With r²SCAN, we obtain for Au2Ni3Sn2 (R-3m) a cell length a of 4.320 Å, a cell length c of 20.40 Å, a ρ_calc of 12.20 g/cc and a mean nearest-neighbour distance of 2.585 Å.
With r²SCAN, we obtain for CuZr2Sb3 (P-4m2) a cell length a of 3.926 Å, a cell length c of 8.632 Å, a ρ_calc of 7.628 g/cc and a mean nearest-neighbour distance of 2.889 Å. In experiments on it, a = 3.94, c = 8.697 Å (diffraction).
With r²SCAN, we obtain for PtAs (P-3m1) a cell length a of 3.837 Å, a cell length c of 6.085 Å, a ρ_calc of 11.56 g/cc and a mean nearest-neighbour distance of 2.412 Å.
Calculations on In5AlAs6 (P3m1) (-0.75% uniaxial strain along [1-100]) with r²SCAN yield a cell length a of 4.236 Å, a cell length c of 21.06 Å, a ρ_calc of 5.304 g/cc, a mean nearest-neighbour distance of 2.587 Å, a smallest first-neighbour distance of indium of 2.618 Å and a largest In–ligand distance in the first coordination shell of 2.659 Å.
With r²SCAN, we obtain for CaLaPd2As2 (P-3m1) (+2.4% uniaxial strain along [11-20]) a cell length a of 4.295 Å, a cell length c of 8.123 Å, a ρ_calc of 6.806 g/cc, a mean nearest-neighbour distance of 2.717 Å, a smallest first-neighbour distance of arsenic of 2.496 Å and a largest As–ligand distance in the first coordination shell of 2.510 Å.
With r²SCAN, we obtain for Ga4AlN2P3 (R3m) a cell length a of 3.600 Å, a cell length c of 44.19 Å, a ρ_calc of 4.287 g/cc and a mean nearest-neighbour distance of 2.107 Å.
Calculations on Al3AsSb2 (I-4m2) (-1.2% biaxial strain in the (001) plane) with r²SCAN yield a cell length a of 4.205 Å, a cell length c of 18.23 Å, a ρ_calc of 4.115 g/cc, a mean nearest-neighbour distance of 2.573 Å, a smallest first-neighbour distance of antimony of 2.640 Å and a largest Sb–ligand distance in the first coordination shell of 2.640 Å.
With r²SCAN, we obtain for Pd4Se (P-421c) (-2% biaxial strain in the (001) plane) a cell length a of 5.167 Å, a cell length c of 5.872 Å, a ρ_calc of 10.69 g/cc, a mean nearest-neighbour distance of 2.443 Å, a smallest first-neighbour distance of selenium of 2.443 Å and a largest Se–ligand distance in the first coordination shell of 2.531 Å. As measured, unstrained Pd4Se (P-421c) has a density of 10.74 g/cm³ (pycnometry). As measured, unstrained Pd4Se (tetragonal, P-421c) has a = 5.232, c = 5.647 Å.
With r²SCAN, we obtain for delafossite AgAlO2 (R-3m) (at 3 GPa) a cell length a of 2.861 Å, a cell length c of 18.31 Å, a ρ_calc of 6.404 g/cc, a mean nearest-neighbour distance of 1.955 Å, a smallest first-neighbour distance of silver of 2.098 Å and a largest Ag–ligand distance in the first coordination shell of 2.098 Å. Experimentally, AgAlO2 (R-3m) at ambient pressure has a = 2.89, c = 18.27 Å.
Calculations on SnPtS3Se (Cm) with r2SCAN+D3(BJ) yield a cell length a of 13.15 Å, a cell parameter along the b axis of 3.635 Å, a cell length c of 6.288 Å, a ρ_calc of 6.108 g/cc, a mean nearest-neighbour distance of 2.449 Å and an interaxial angle β in the conventional cell of 117.8 degrees.
With r²SCAN, we obtain for TaPtAl (F-43m) a cell length a of 6.035 Å, a ρ_calc of 12.18 g/cc, a mean nearest-neighbour distance of 2.613 Å, a smallest first-neighbour distance of tantalum of 2.613 Å and a largest Ta–ligand distance in the first coordination shell of 2.613 Å.
Calculations on Hg3Se2Te (C2) with GGA-PBEsol yield a cell length a of 7.703 Å, a cell parameter along the b axis of 4.298 Å, a cell length c of 9.823 Å, a ρ_calc of 9.063 g/cc, a mean nearest-neighbour distance of 2.579 Å and an interaxial angle β in the conventional cell of 91.16 degrees.
Calculations on Sn2PbGeSe2Te2 (Pm) (+0.8% biaxial strain in the (001) plane) with r2SCAN+rVV10 yield a cell length a of 4.711 Å, a cell parameter along the b axis of 4.281 Å, a cell length c of 11.75 Å, a ρ_calc of 6.519 g/cc, a mean nearest-neighbour distance of 2.761 Å and a smallest first-neighbour distance of tellurium of 2.717 Å.
Calculations on CuIr2Sn2 (C2/m) with r²SCAN yield a cell length a of 7.497 Å, a cell parameter along the b axis of 4.325 Å, a cell length c of 5.472 Å, a ρ_calc of 12.83 g/cc, a mean nearest-neighbour distance of 2.660 Å and an average distance from Cu to its 6 nearest neighbors of 2.659 Å.
Calculations on IrRh7 (Fm-3m) with r²SCAN yield a cell length a of 7.611 Å, a ρ_calc of 13.75 g/cc and a mean nearest-neighbour distance of 2.691 Å.
With HSE, we obtain for VFe4AlSi2 (R-3m) (-1.5% biaxial strain in the (10-10) plane) a cell length a of 3.909 Å, a cell length c of 18.86 Å, a ρ_calc of 7.222 g/cc, a mean nearest-neighbour distance of 2.345 Å, a smallest first-neighbour distance of vanadium of 2.330 Å and a largest V–ligand distance in the first coordination shell of 2.390 Å.